First-principles data

| compound | space group | functional | cell volume per atom [Å^3/atom] | expt. |
|---|---|---|---|---|
| tetragonal Nb$_5$Cu$_4$Si$_4$ | I4/m, #87 | r²SCAN | 14.3 | volume = 14.38 Å³/atom (diffraction) |